First-principles data

When In substituting for Ge in ZnGeO3 (Pnma) (1 in 8) is calculated with MACE-MPA-0+D3(BJ) (machine-learned potential), the substitution energy is 1.39 eV.
We ran PBEsol on a Ni_Pd center in Cu1 Hf1 Pd1 (P4/nmm, #129) (1 out of 8) and found that its substitution energy is 0.61 eV.
When Ta substituting for Zr (site 3 of 3) in Zr5Ru6Al (C2/m) (1 in 10) is calculated with r2SCAN, the substitution energy is 0.33 eV.
We ran r2SCAN on a neutral V_Nb center (14-fold site) in Mn1 Nb8 (I4/mmm, #139) (27-atom supercell, Mn-rich conditions) and found that its defect formation enthalpy ΔHf is 3.42 eV.
When Mg substituting for Ag (site 3 of 4) in Ag2WO4 (Pnnm) (1 in 16) is calculated with r2SCAN, the unit cell dimension a is 6.219 angstrom, the unit cell dimension b is 10.11 angstrom, the c is 11.85 angstrom, the avg. dopant–NN distance (2 neighbors) is 2.021 angstrom and the lattice volume change on a per-atom basis is -1.618 %.
When Co1 Ir1 Zn6 (Pmm2, #25) is calculated with HISS, the electronic density of states near the Fermi level (within about 0.4 eV) is 0.301 states/eV per atom.
We ran r2SCAN on Mo3 Nb2 Ti1 (Cmm2, #35) and found that its electronic density of states near the Fermi level (within about 0.2 eV) is 0.966 states/eV per atom.
When a Se_S center (site 2 of 3) in In2 S3 (Pbam, #55) (1 out of 24) is calculated with GW (G₀W₀@r²SCAN), the calculated largest spacing between adjacent energy levels near the Fermi level is 2.143 eV and the calculated energy separation between the highest filled and lowest empty states is 2.143 eV. As measured, undoped In2 S3 (beta, tetragonal, I41/amd) has a band gap of 2.0 eV (single crystal, optical absorption).
When CrMo2Au12 (I4/m) is calculated with r2SCAN, the theoretical density is 16.75 g/cm3, the average nearest-neighbour interatomic distance is 2.860 angstrom, the unit cell dimension a is 6.513 angstrom, the c is 12.18 angstrom, the mean Cr–neighbor distance (12 nearest neighbors) is 2.891 angstrom and the mean Mo–neighbor distance (12 nearest neighbors) is 2.889 angstrom.
We ran BLYP on a neutral V_Ir center (site 2 of 3) in Ga1 Ir4 La2 Si3 (P4̄m2, #115) (30-atom cell, chemical potentials of the pure elements) (remark: doubtful: it includes the strain energy of another functional's geometry) and found that its defect formation enthalpy ΔHf is 1.89 eV.
We ran r2SCAN on a Sn_Ga center in Au1 Ga1 Pd2 Sc4 (R3̄m, #166) (1 out of 4) and found that its electronic density of states near the Fermi level (within about 0.4 eV) is 0.663 states/eV per atom.
When a Sb_In center in In1 Pd3 (Pm3̄m, #221) (1 out of 8) is calculated with r2SCAN, the substitution energy is 0.06 eV.
We ran LDA on a neutral As_Sb center in Al3 As3 In1 Sb1 (P3m1, #156) (32-atom cell, chemical potentials of the pure elements) (remark: doubtful: it includes the strain energy of another functional's geometry) and found that its defect formation enthalpy ΔHf is -0.55 eV.
We ran PBEsol on a neutral V_Ba center in Al7 Ba2 Mg1 (P4̄m2, #115) (30-atom cell, chemical potentials of the pure elements) and found that its defect formation enthalpy ΔHf is 3.43 eV.
We ran HSE06 on Ta substituting for Sc (14-fold site) in Mg5Sc3 (Cmmm) (1 in 12) and found that its electronic density of states near the Fermi level (within about 0.4 eV) is 0.602 states/eV per atom.
When Sn substituting for Ga (site 4 of 6) in Ga6Te3SeS2 (Cm) (1 in 18) is calculated with r²SCAN+SOC (remark: doubtful: it includes the strain energy of another functional's geometry), the substitution energy is 1.46 eV.
We ran r²SCAN+SOC on a neutral V_La center (5-fold site) in Bi1 La3 N1 P1 (P2₁/m, #11) (24-atom simulation cell) and found that its electronic density of states near the Fermi level (within about 0.4 eV) is 0.432 states/eV per atom.
When Cl2 F2 K1 Ti1 (P4/mmm, #123) is calculated with r2SCAN (remark: doubtful: the cells may be in different spin or electronic states, so their differences needn't come from the stated change), the electronic density of states near the Fermi level (within about 0.4 eV) is 0.361 states/eV per atom.
When Hf substituting for Lu in Sr2LuBiO6 (C2/m) (1 in 4) is calculated with r2SCAN, the unit cell dimension a is 10.20 angstrom, the unit cell dimension b is 5.912 angstrom, the c is 5.937 angstrom, the avg. dopant–NN distance (6 neighbors) is 2.085 angstrom and the lattice volume change on a per-atom basis is 0.200 %.
We ran PBEsol on the (100) surface of MgSc2Sn2 (P4/mbm) (11.1 Å film) and found that its electronic density of states near the Fermi level (within about 0.2 eV) is 0.705 states/eV per atom.
When Fe2 In1 Y2 (P2/m, #10) is calculated with PET-OMat-S (machine-learned potential), the cell volume per atom is 21.0 A^3/atom.
We ran r2SCAN on CuI2Br (P21/m) and found that its closest atom–atom distance is 2.459 angstrom.
We ran LDA on a Ta_Y center in Al1 O1 Y3 (Pm3̄m, #221) (1 out of 24) (remark: doubtful: it includes the strain energy of another functional's geometry) and found that its substitution energy is 2.35 eV.
When a Co_Ni center (next to 3 Al, 1 Cu, 3 Ni and 4 Ti) in Al2 Cu1 Ni3 Ti2 (P3m1, #156) (1 out of 12) is calculated with HSE06, the substitution energy is 0.79 eV.